According to LAK, GeSi$_{3}$ (space group R$\bar{3}$) has a DOS within ~0.2 eV of E$_{F}$ of 0.033 states/eV per atom.

At the DFT (PBEsol) level, θ-Al$_{2}$O$_{3}$ (space group C2/m) (-1.5% axial strain in the [010] direction) shows a static k value of 8.7. In the lab, unstrained Al2O3 (corundum, R-3c) shows a static permittivity of 9 (298 K, at 60 Hz).

According to DFT (PBEsol), Ta2MoGa (space group P4/mmm) has a formation enthalpy of -0.18 eV atom⁻¹.

At the DFT (PBEsol) level, B$_{3}$N$_{2}$As (space group C222) shows a polycrystalline P-wave velocity of 10.78 km s⁻¹, a polycrystalline transverse sound velocity of 6.848 km s⁻¹ and a Θ$_{D}$ (elastic) of 1114 K.

According to SOGGA, La$_{2}$Au$_{4}$ZnGaIn$_{2}$ (space group C222) has a DOS within ~0.2 eV of E$_{F}$ of 0.554 states/eV per atom.

At the DFT (PBEsol) level, HfFe$_{4}$Pd (space group F$\bar{4}$3m) shows a stiffness matrix element C44 of 116.3 GPa, a highest spin moment of any atom of 1.996 μB, a VRH Poisson's ratio of 0.280, a polycrystalline P-wave velocity of 5.497 km s⁻¹, a polycrystalline transverse sound velocity of 3.039 km s⁻¹ and a Θ$_{D}$ (elastic) of 430.1 K.

At the AM05 level, Hf$_{2}$TiZr$_{6}$Ag$_{3}$ (space group Cmmm) (ε$_{biax}$ = +3% in the (001) plane) shows a DOS within ~0.4 eV of E$_{F}$ of 0.940 states/eV per atom.

According to MS2, HfSiC$_{2}$ (space group P6$_{3}$mc) (under an applied pressure of 10 GPa) has a calculated min. direct gap of 1.163 eV.

At the DFT (PBEsol) level, KBe$_{2}$BO$_{3}$F$_{2}$ (space group R32) shows a lowest ω$_{opt}$(Γ) (< 0 if imaginary) of 77.99 cm-1, a mean electronic dielectric constant ε$_{∞}$ of 2.221, an isotropically averaged refractive index n(λ → ∞) of 1.490 and an optical birefringence (extraordinary minus ordinary) of -0.091. When KBe2BO3F2 (R32) is measured, the refractive index is 1.406 (single crystal, at 589.3 nm, along c, oil immersion) and the size of the birefringence is 0.08 (single crystal, at 200 nm).

At the PET-OMAD-S (machine-learned potential) level, GaAlTe3 (space group R32) shows a formation enthalpy of -0.23 eV atom⁻¹.

According to DFT (PBEsol), ZrCdZn2 (space group F-43m) has a lowest ω$_{opt}$(Γ) (< 0 if imaginary) of 119.9 cm-1.

According to DFT (PBEsol), Sr$_{2}$AlVO$_{6}$ (space group Fm$\bar{3}$m) (remark: doubtful) has a m$_{e}$* of 1.18 m_e.

At the HSE06 hybrid DFT level, BaCa$_{4}$Cd (space group P4/mmm) ((001) biaxial strain, ε$_{∥}$ = +3%, ε$_{⊥}$ = 0) shows a lowest ω$_{opt}$(Γ) (< 0 if imaginary) of 37.27 cm-1.

At the r2SCAN meta-GGA level, RbMgSbCl$_{6}$ (space group P312) shows a lowest ω$_{opt}$(Γ) (< 0 if imaginary) of 27.72 cm-1.

According to HSEsol, ScSnSbTe$_{4}$ (space group R3m) (-2% axial strain in the [0001] direction) has a calculated min. direct gap of 0.618 eV.

According to HSE06 hybrid DFT, Pb$_{4}$ZnS$_{5}$ (space group I4) (keeping the Pb$_{4}$CdS$_{5}$ lattice) has a calculated E$_{g}$ of 1.72 eV.

According to SOGGA11, ZrNiCuAl (space group F-43m) has a volume of 15.3 A^3/atom.

At the r2SCAN meta-GGA level, ZnV$_{2}$O$_{6}$ (space group Amm2) shows a volume of 14.8 A^3/atom. Experiment gives ZnV2O6 (C2) a volume of 11.07 Å³/atom (diffraction).

According to DFT (PBEsol), Ga2GeTe (space group I-42d) (+3% biaxial strain in the (001) plane) (remark: without LO-TO splitting) has a highest phonon wavenumber at q = 0 (without LO–TO splitting) of 272 cm-1.

At the DFT-LDA level, α-rhombohedral B (ε$_{biax}$ = -1.2% in the (0001) plane) shows a total energy per atom referenced to zero strain of 3.972 meV atom⁻¹ and a half-trace of the in-plane stress tensor (compression negative) of -7.567 GPa.

According to SCAN, Sn$_{2}$TeSe$_{2}$S$_{4}$ (space group C2) (remark: doubtful: it includes the strain energy of another functional's geometry) has an excess enthalpy over a mechanical mixture of P$\bar{3}$1m Sn$_{2}$TeS$_{6}$ and P$\bar{3}$1m Sn$_{2}$TeSe$_{6}$ of 2.826 meV atom⁻¹.

At the r2SCAN+rVV10 level, O2 Pb1 S2 Sr1 Zn2 (space group #156) shows a volume of 19.0 A^3/atom.

At the r2SCAN meta-GGA level, Pb$_{2}$HfSnO$_{6}$ (space group R3) shows a lowest ω$_{opt}$(Γ) (< 0 if imaginary) of 85.09 cm-1, a mean electronic dielectric constant ε$_{∞}$ of 4.274, an isotropically averaged refractive index n(λ → ∞) of 2.067 and an optical birefringence (extraordinary minus ordinary) of -0.108.

According to r2SCAN meta-GGA, Zr$_{2}$RuSi$_{2}$ (space group Immm) (remark: without LO-TO splitting) has a highest phonon wavenumber at q = 0 (without LO–TO splitting) of 432 cm-1.